{"formula": "dimanganese arsenide", "sg": "P4/nmm", "case": "uniaxial [110] strain of +2.4%", "xc": "DFT (PBEsol)", "magnetic moment [Bohr magnetons per atom]": 1.64}
{"formula": "TaScC2", "sg": "R-3m", "xc": "PET-OMAD-S (machine-learned potential)", "ΔHf [eV atom⁻¹]": -0.76}
{"formula": "CuH4BiO4", "sg": "P2/m", "xc": "PBE+D3(BJ)", "remark": "doubtful", "electronic density of states near the Fermi level (within about 0.2 eV) [states/eV per atom]": 0.133}
{"formula": "NbBa2LaO6", "sg": "P4/mmm", "xc": "DFT (PBEsol)", "cell volume per atom [Å^3/atom]": 16.4, "measured": "NbBa2LaO6 (C2/m): volume 15.61 Å³/atom (300 K, diffraction)"}
{"formula": "BaAl4", "sg": "I4/mmm", "case": "at 8 GPa", "xc": "r2SCAN meta-GGA", "cell volume per atom [Å^3/atom]": 21.0}
{"formula": "PdPt3Fe12", "sg": "I4/mmm", "xc": "AM05", "magnetic moment [Bohr magnetons per atom]": 2.03}
{"formula": "HfSnS2Se2", "sg": "P3m1", "xc": "DFT-LDA", "theoretical Eg [eV]": 0.36}
{"formula": "MnCo2Fe2O8", "sg": "C2221", "xc": "r2SCAN meta-GGA", "magnetic moment [Bohr magnetons per atom]": 0.39}
{"formula": "GeSb2S4", "case": "sheet", "xc": "DFT (PBE)", "remark": "doubtful", "E_vac − E_CBM [eV]": 5.00}
{"formula": "eta-InCu2", "case": "under 5 GPa pressure", "xc": "DFT-LDA", "theoretical Eg [eV]": 0.00}
{"formula": "Fe4C", "sg": "Pm-3m", "xc": "PW91", "electronic density of states near the Fermi level (within about 0.2 eV) [states/eV per atom]": 1.112, "degree of spin polarisation around EF [%]": -50.47, "maximum spin magnetic moment on a single atom [μ_B]": 2.929}
{"formula": "Ga3ScMg2O8", "sg": "R-3m", "xc": "DFT (PBEsol)", "ΔHf [eV atom⁻¹]": -2.51}
{"formula": "dicobalt carbide", "sg": "Pnnm", "case": "biaxial ε∥ = +2.4%, (001) plane", "xc": "PET-OMAD-S (machine-learned potential)", "cell volume per atom [Å^3/atom]": 9.0, "measured": "unstrained Co2C (Pnnm): volume 9.38 Å³/atom (diffraction)"}
{"formula": "iridium monosilicide", "sg": "F-43m", "case": "under 12 GPa pressure", "xc": "DFT-LDA", "cell volume per atom [Å^3/atom]": 17.0, "measured": "IrSi (Pnma) at ambient pressure: volume 13.99 Å³/atom (diffraction)"}
{"formula": "MoWTe4", "sg": "P-6m2", "case": "uniaxial [1-100] strain of +1.6%", "xc": "DFT-LDA", "theoretical direct gap Eg,dir [eV]": 0.783}
{"formula": "B4N3P", "sg": "Cm", "xc": "DFT (PBE)", "directionally averaged hole effective mass (harmonic mean) [m0]": 0.362}